We ran r²SCAN on RhPdIn₂ [P4/mmm] (P4/mmm ordered phase, 33% dissimilar pairs) and found that its V/N is 17 Å³ per atom.
We ran LDA on Cu₈Ge [I4/mmm] and found that its average DOS within approximately ±0.2 eV of the Fermi level is 0.279 states/eV per atom.
When Sn₄S₂OSe₃Te₂ [Pm] is calculated with r2SCAN+rVV10, the unit-cell parameter a is 6.469 Å, the lattice constant b is 3.779 Å, the ρ_calc is 5.681 g cm⁻³, the mean nearest-neighbour distance is 2.571 Å, the angle β between the conventional lattice vectors a and c is 90.68 deg and the shortest S–neighbor distance in the first coordination shell is 2.585 Å.
We ran BEEF-vdW on Zr2VRh3 [Immm] (remark: doubtful: it includes the strain energy of another functional's geometry) and found that its E_form is -0.6 eV/atom.
We ran HSE on Ba₄TiRuO₈ [Cmmm] (under uniaxial strain of -1.5% in the [010] direction, other dimensions fixed) and found that its calculated band gap E_g is 1.7 eV.
When MgGa2O4 [Pnma] (+2.25% shear strain between [100] and [010]) is calculated with GGA-PBEsol, the hole effective mass (harmonic mean over directions) is 3.028 m₀, the strain energy per atom is 0.830 meV/atom and the σ_shear is 1.247 GPa.
When TiNb₂ [P6₃/mmc] is calculated with PET-OMat-S (machine-learned potential), the E_form is 0.2 eV/atom.
We ran rev-vdW-DF2 on Mg2In2S3Te2 [P-3m1] and found that its average electron effective mass is 0.30 m₀.
We ran AM05 on In₄P₂BiSb [Pmm2] (under uniaxial strain of -1.5% in the [100] direction, other dimensions fixed) and found that its calculated band gap E_g is 0.0 eV.
We ran PET-MAD-S 1.6 (machine-learned potential) on SiGe₄C₃ [I-42m] and found that its V/N is 14 Å³ per atom.
We ran r²SCAN on tetragonal CaTiO₃ perovskite and found that its V/N is 11 Å³ per atom. In experiments on it, the volume is 11.76 Å³/atom (298 K, diffraction).
When MgGeO₃ [P2₁/m] (under 1 GPa pressure) is calculated with HSE06+D3, the calculated minimum vertical band gap is 5.378 eV. Measurements on MgGeO3 (Pbca) at ambient pressure find an optical gap of 5.68 eV (polycrystal, 295 K, diffuse reflectance).
We ran vdW-DF3-opt2 on HfTiFe₃P₂ [R3m] and found that its V/N is 13 Å³ per atom.
When C₁₆H₁₀O₄S₁₀ [P-1] is calculated with HSE06+D3(BJ) (remark: without LO-TO splitting), the ω_max(Γ) is 3204 1/cm.
When DyPd5Ge2 [Immm] is calculated with PET-OMat-S (machine-learned potential), the bulk modulus B is 132 GPa.
We ran HSE06+D3 on Hf2Te3OCl4 [Cm] and found that its V/N is 26 Å³ per atom.
We ran r2SCAN+D3(BJ) on Hf₂NbSnS₈ [P2/m] (under uniaxial strain of -2% in the [001] direction) and found that its V/N is 22 Å³ per atom.
We ran HSE on P₄SiSe₈ [F-43m] (at the lattice parameters of V₄SiSe₈) and found that its calculated band gap E_g is 0.7 eV.
When Al6NP4As [P3m1] (at 8 GPa) is calculated with r²SCAN, the threshold energy for strong absorption (10 per micrometer) is 3.861 eV, the reflectivity at 589 nm is 24.81 %, the n at 589 nm is 2.984, the Im(ñ) at 589 nm is 0.056, the n at 193 nm is 1.986 and the Im(ñ) at 193 nm is 2.841.
We ran GGA-PBEsol on LaGa₃ [I4/mmm] and found that its E_form is -0.5 eV/atom.
When AgSnAs [C2] is calculated with PET-OMat-S (machine-learned potential), the V/N is 26 Å³ per atom.
When MoSeTe [C2/m] is calculated with LDA (remark: doubtful: it includes the strain energy of another functional's geometry), the E_form is -0.5 eV/atom.
We ran r²SCAN on AuOF [C2/m] (remark: doubtful) and found that its unit-cell parameter a is 4.959 Å.
We ran OFR2 on BaMgCu₂P₂ [P-3m1] and found that its average DOS within approximately ±0.2 eV of the Fermi level is 0.091 states/eV per atom.
We ran SevenNet-l3i5 (machine-learned potential) on PtNi₂Sn₄ [R-3m] and found that its lowest zone-centre optic mode frequency (negative when imaginary) is 53.47 1/cm.
When YPd₂Mg₃ [P6/mmm] is calculated with LDA, the calculated band gap E_g is 0.0 eV.
When double perovskite Sr₂AlTaO₆ is calculated with r²SCAN (remark: doubtful: two programs disagree under PBEsol), the Im(ñ) at 193 nm is 0.827.
When Nb₂WCo₄Ag [Pmmm] is calculated with PET-OMat-S (machine-learned potential), the bulk modulus B is 199 GPa.
We ran r²SCAN on Ag₃In₂ [Fddd] and found that its V/N is 20 Å³ per atom.
We ran rev-vdW-DF2 on MgZrZn [P4/nmm] and found that its average DOS within approximately ±0.2 eV of the Fermi level is 0.568 states/eV per atom.
When HfAuSi₂ [P4/nmm] is calculated with SevenNet-l3i5 (machine-learned potential), the lowest zone-centre optic mode frequency (negative when imaginary) is -47.39 1/cm.
We ran PET-OMat-S (machine-learned potential) on chalcopyrite AgTlTe₂ and found that its E_form is -0.1 eV/atom. In experiments on AgTlTe2 (I-4m2), the formation enthalpy is -62.1 kJ/mol (298 K, EMF).